First-principles data

Task: estimate the PBE+U result for NaCoSi2O6 [C2/c].
Answer: lattice constant a 9.822 Å, lattice constant b 8.910 Å, lattice constant c 5.334 Å and β of the conventional cell 108.3 °

Task: estimate the MS2 result for rock-salt TlBr [Fm-3m] (+2.4% uniaxial strain along [001], other dimensions held).
Answer: calculated band gap 2.16 eV
In experiments on unstrained TlBr (cubic, Pm-3m), the band gap is 2.68 eV (298 K).

Q: What does PET-OMat-S (machine-learned potential) give for ReAuZn2 [P4/mmm]?
A: The formation energy is 0.10 eV per atom.

Q: What does DFT-PBEsol give for ZnS [P63mc] (+1.6% biaxial strain in the (0001) plane, other dimensions held)?
A: The calculated smallest direct gap is 1.913 eV.
Experiment gives unstrained ZnS (zincblende, F-43m) a band gap of 3.66 eV (300 K).

Q: What does DFT-PBE give for TiBiFe2O6 [R3] (-0.75% uniaxial strain along [11-20]) (remark: doubtful: the cells may differ in a second way, such as a distortion that only some of them made, so their differences needn't come from the stated change)?
A: The volume is 11.8 Å³ per atom.

Task: estimate the SevenNet-0 (machine-learned potential) result for MgMnO3 [R-3] (remark: not the ground state).
Answer: elastic constant C44 58.46 GPa, Poisson's ratio (Hill average) 0.305, longitudinal speed of sound in a polycrystal 7.520 km/s, transverse speed of sound in a polycrystal 3.980 km/s and elastic Debye temperature 612.8 K

Task: estimate the PET-OMat-S (machine-learned potential) result for FeCo2NiB4 [Pm] (+2% uniaxial strain along [010]).
Answer: energy relative to the unstrained cell 2.308 meV/atom and uniaxial stress, positive in tension 4.874 GPa

Task: estimate the PET-MAD-S 1.6 (machine-learned potential) result for Pt2SeTe3 [Pm].
Answer: volume 25.5 Å³ per atom

Task: estimate the rev-vdW-DF2 result for tetragonal PbTiO3 [P4mm].
Answer: density 7.852 g/cm³, mean distance to the nearest neighbour 2.012 Å, lattice constant a 3.900 Å, lattice constant c 4.215 Å and mean distance from the Ti site to its first shell of neighbours 1.784 Å
In the lab, it shows a density of 7.9 g/cm³ (single crystal) and a = 3.902, c = 4.147 Å (tetragonal).

Task: estimate the DFT-PBEsol result for TbCo2Ni3 [Cmmm].
Answer: density of states within about 0.2 eV of the Fermi level 1.770 states/eV per atom, spin polarisation near the Fermi level -71.43 % and largest spin moment on one atom 5.777 μB

Q: What does rev-vdW-DF2 give for CrFeCl4 [Cm]?
A: The lattice constant a is 6.296 Å, the lattice constant b is 3.458 Å, the lattice constant c is 11.60 Å, the density is 3.285 g/cm³, the mean distance to the nearest neighbour is 2.417 Å and the β of the conventional cell is 92.94 °.

Q: What does PET-MAD-S 1.6+D3(BJ) (machine-learned potential) give for ordered In0.4Ga0.6P [C2]?
A: The shear modulus (Hill average) is 42.20 GPa, the Young's modulus (Hill average) is 106.7 GPa, the Poisson's ratio (Hill average) is 0.264, the Vickers hardness (empirical estimate) is 6.372 GPa, the longitudinal speed of sound in a polycrystal is 5.410 km/s and the transverse speed of sound in a polycrystal is 3.065 km/s.

Task: estimate the DFT-r2SCAN result for strontium subnitride [R-3m] (-0.5% uniaxial strain along [0001]).
Answer: density of states within about 0.2 eV of the Fermi level 0.294 states/eV per atom, mean Fermi velocity 5.082 10⁵ m/s, energy relative to the unstrained cell 0.119 meV/atom and uniaxial stress, positive in tension -0.225 GPa

Task: estimate the HSE03 result for TiSiC2 [P63mc].
Answer: calculated smallest direct gap 1.508 eV

Q: What does HSE06@PBE give for ordered MgGe0.5Si0.5O3 [R3] (-3.6% biaxial strain in the (0001) plane, other dimensions held)?
A: The calculated smallest direct gap is 7.484 eV.

Task: estimate the DFT-PBEsol result for Cs4Sn3S3 [Fmm2] (remark: doubtful).
Answer: density of states within about 0.2 eV of the Fermi level 0.313 states/eV per atom

Q: What does PBE+D3(BJ) give for MoSTe [R3m] (-1.2% biaxial strain in the (0001) plane)?
A: The strain normal to the (0001) plane is 0.774 %.

Q: What does PET-OMat-S (machine-learned potential) give for ordered Ta0.5Nb0.5N [Pmma] (-1% uniaxial strain along [010])?
A: The volume is 10.8 Å³ per atom.

Q: What does DFT-PBE give for ordered MnP0.5As0.5 [Pmc21]?
A: The density of states within about 0.2 eV of the Fermi level is 0.524 states/eV per atom, the spin polarisation near the Fermi level is -51.30 % and the largest spin moment on one atom is 1.707 μB.

Q: What does SevenNet-0 (machine-learned potential) give for ordered PbZr0.5Ti0.5O3 [Pmm2] (-1.5% uniaxial strain along [100])?
A: The volume is 14.5 Å³ per atom.

Task: estimate the HSE06@PBE result for Na3As-type sodium antimonide (+1.6% biaxial strain in the (0001) plane).
Answer: calculated smallest direct gap 0.973 eV
As measured, Na3Sb (hexagonal, Na3As type, P63/mmc) has a band gap of 1.1 eV (n-type).

Task: estimate the PBE+U result for SnMn3O7 [P21/m].
Answer: magnetic moment 0.94 μB per atom

Q: What does DFT-PBE give for bismuth antimonide [R3m] (remark: doubtful: so small a gap may close between the k-points)?
A: The calculated band gap is 0.02 eV.

Task: estimate the GFN1-xTB (tight binding) result for In4PN3 [P-43m] (remark: without LO-TO splitting).
Answer: highest zone-center phonon 405 cm⁻¹

Task: estimate the DFT-PBEsol result for ordered MoS1.25Se0.75 [Pm] (-1.6% biaxial strain in the (001) plane).
Answer: calculated smallest direct gap 1.070 eV

Task: estimate the MACE-MPA-0 (machine-learned potential) result for ScSbO4 [P-4m2].
Answer: lowest optical phonon at the zone centre (negative if imaginary) -121.2 cm⁻¹

Q: What does optB88-vdW give for TaTiCN [P3m1]?
A: The volume is 10.9 Å³ per atom.

Q: What does PBE+D3(BJ) give for ordered MoS0.5Se1.5 [P3m1] (+1.2% uniaxial strain along [0001])?
A: The mean transverse strain is -0.059 %.

Q: What does PET-OMat-S (machine-learned potential) give for zinc-blende indium(III) arsenide (+4.5% shear strain between [001] and [110])?
A: The lowest optical phonon at the zone centre (negative if imaginary) is 194.3 cm⁻¹.

Q: What does DFT-PBE give for PbTi2SnS6 [P4/mmm]?
A: The density is 4.732 g/cm³, the mean distance to the nearest neighbour is 2.572 Å, the lattice constant a is 4.759 Å, the lattice constant c is 9.513 Å and the mean distance from the S site to its 2 nearest neighbours is 2.379 Å.

Q: What does PET-OMat-S (machine-learned potential) give for RuCoNiSi6 [I4mm]?
A: The formation energy is -0.38 eV per atom.

Q: What does HSE06@PBE give for Ga3AlN4 [P-43m] (+1% uniaxial strain along [111])?
A: The calculated smallest direct gap is 3.317 eV.
Experimentally, Ga3AlN4 (alloy, P63mc) has a band gap of 3.95 eV (film, 106 nm, 300 K, spectroscopic ellipsometry).